{"formula": "AgAlSe2 (silver aluminum diselenide)", "sg": "P-4m2, No. 115", "xc": "r2SCAN and r2SCAN+rVV10", "low-frequency dielectric constant": 8.3}
{"formula": "BaZn(BO3)F", "sg": "P-6, No. 174", "xc": "r²SCAN", "low-frequency dielectric constant": 9.8}
{"formula": "half-Heusler HoAuSn", "xc": "r²SCAN", "low-frequency dielectric constant": 20.4}
{"formula": "FeIn2TeSe3", "sg": "P1, No. 1", "xc": "r2SCAN+rVV10 and PBEsol+U", "low-frequency dielectric constant": 11.8}
{"formula": "KSeO2F (potassium fluoroselenite)", "sg": "P2_1/m, No. 11", "xc": "r²SCAN", "low-frequency dielectric constant": 6.0}
{"formula": "Rb2Cr2O7 (rubidium bichromate)", "sg": "C2/c, No. 15", "xc": "r²SCAN", "low-frequency dielectric constant": 6.2}
{"formula": "LiHSeO3 (lithium hydrogen selenite)", "sg": "P2_12_12_1, No. 19", "xc": "r²SCAN", "low-frequency dielectric constant": 5.5}
{"formula": "C10H8CoN6O4S2", "sg": "P-1, No. 2", "xc": "r2SCAN+rVV10 and HSE06", "low-frequency dielectric constant": 5.0}
{"formula": "CaBi2HfO6", "sg": "R3", "xc": "r²SCAN", "low-frequency dielectric constant": 32.3}
{"formula": "CaV2O4", "sg": "C222_1, No. 20", "xc": "r2SCAN+U and HSE06", "low-frequency dielectric constant": 15.0}
{"formula": "SrTeS3", "sg": "Pna2_1, No. 33", "xc": "r2SCAN and r2SCAN+rVV10", "low-frequency dielectric constant": 13.7}
{"formula": "SrGe2O5", "sg": "C2/c, No. 15", "xc": "r²SCAN", "low-frequency dielectric constant": 12.2}
{"formula": "ZnMnO2", "sg": "Pna2_1, No. 33", "xc": "r2SCAN+U and HSE06", "low-frequency dielectric constant": 8.4}
{"formula": "NiCo2F6", "sg": "P4_2/mnm, No. 136", "xc": "r2SCAN+U and HSE06", "low-frequency dielectric constant": 5.4}
{"formula": "Sr5As3F", "sg": "I4/mcm, No. 140", "xc": "r2SCAN and r2SCAN+rVV10", "low-frequency dielectric constant": 24.0}
{"formula": "SrCaLaBiO6", "sg": "Pc", "xc": "r²SCAN", "low-frequency dielectric constant": 19.2}
{"formula": "K3ReO2(CN)4", "sg": "P-1, No. 2", "xc": "r²SCAN", "low-frequency dielectric constant": 5.1}
{"formula": "MnAlCrO4", "sg": "Imma, No. 74", "xc": "r2SCAN+U and HSE06", "low-frequency dielectric constant": 9.2}
{"formula": "ilmenite-type lithium metaarsenate", "xc": "r²SCAN", "low-frequency dielectric constant": 10.1}
{"formula": "SrZrO3", "sg": "Pnma", "measured": "static permittivity = 38 (ceramic, 293 K)", "xc": "r²SCAN", "low-frequency dielectric constant": 35.6}
{"formula": "C4H8Cl2GeO2", "sg": "C2/c, No. 15", "xc": "r2SCAN and r2SCAN+rVV10", "low-frequency dielectric constant": 5.7}
{"formula": "MgInGaSe4", "sg": "I-4, No. 82", "xc": "r2SCAN and r2SCAN+rVV10", "low-frequency dielectric constant": 9.0}
{"formula": "Ca2AlTiSi2O9F", "sg": "P1, No. 1", "xc": "r²SCAN", "low-frequency dielectric constant": 11.9}
{"formula": "BiCoO(PO4)", "sg": "P2_1/c, No. 14", "xc": "r2SCAN+U and HSE06", "low-frequency dielectric constant": 13.5}
{"formula": "YNb3S6", "sg": "P6_3/mcm, No. 193", "xc": "r²SCAN", "low-frequency dielectric constant": 14.7}
{"formula": "K3SbO3", "sg": "P2_13, No. 198", "xc": "r²SCAN", "low-frequency dielectric constant": 7.0}
{"formula": "hexagonal antiperovskite Ba3SbN", "xc": "r2SCAN and r2SCAN+rVV10", "low-frequency dielectric constant": 32.5}
{"formula": "cubic aluminium nitride", "sg": "F-43m, No. 216", "measured": "AlN (F-43m): static permittivity = 8.07 (film, from the ellipsometric dielectric function)", "xc": "r²SCAN", "low-frequency dielectric constant": 8.0}
{"formula": "BaHgSe2", "sg": "Pmc2_1, No. 26", "xc": "r2SCAN and r2SCAN+rVV10", "low-frequency dielectric constant": 14.6}
{"formula": "Tl2Nb6VCl18", "sg": "R-3, No. 148", "xc": "r2SCAN+U and HSE06", "low-frequency dielectric constant": 12.1}
{"formula": "Mg2ZnF6", "sg": "Pnnm, No. 58", "xc": "r²SCAN", "low-frequency dielectric constant": 5.2}
{"formula": "Te2SO4F6", "sg": "P2_12_12_1, No. 19", "xc": "r²SCAN", "low-frequency dielectric constant": 8.2}